First-principles data

crystal	symmetry	method	mean atomic volume [A^3/atom]	lab value
La5NiPb2	I4/mcm	r2SCAN	32.2	-
magnesium germanium nitride	I-42d	r2SCANh	11.6	-
PrMnCo4	F-43m	r2SCAN	14.7	-
CuSBr	P21/c	r2SCAN+D4	23.9	-
Mn4NbS8	Cm	r2SCAN	19.8	-
Co2Be7Si2	Cm	PBE	8.9	-
TiCrBeB3	Pbam	r2SCAN	8.5	-
MgHfO3	R3c	vdW-DF-cx	11.4	-
VTc2Ge	Fm-3m	r2SCAN	13.7	-
delafossite silver aluminate	R-3m	r2SCAN+rVV10	10.9	AgAlO2 (P63/mmc): volume = 11.09 Å³/atom (diffraction)
α-VO(SO4)	P4/n	r2SCAN	11.0	volume = 11.48 Å³/atom (diffraction)
MgAl2SiN4	Pc	r2SCAN	10.5	-
Be4In3Al5S16	Pm	r2SCAN	18.1	-
La2CBr2	P-3m1	rev-vdW-DF2	28.1	-
PtPb4	P4/nbm	PBE	28.5	volume = 26.55 Å³/atom (diffraction)
LuCo5Pt4	I4/mmm	r2SCAN	13.8	-
GaAl2CrO6	Cmc21	r2SCAN+U	9.6	-
NiIrPS3	Pmn21	r2SCAN+rVV10	15.5	-
ScTeCl	Pmmn	PBE	32.4	-
LiMgInPb3	C2	r2SCAN	26.4	-
lutetium tantalate	P21	r2SCAN	11.6	LuTaO4 (P2/c): volume = 11.92 Å³/atom (diffraction)
Hf2Zr3Ge3	P63/mcm	r2SCAN	19.5	-
double perovskite bismuth nickel manganese oxide	P21/c	r2SCAN+U	11.6	-
cesium magnesium hexacyanoferrate(II)	Fm-3m	r2SCAN	17.5	-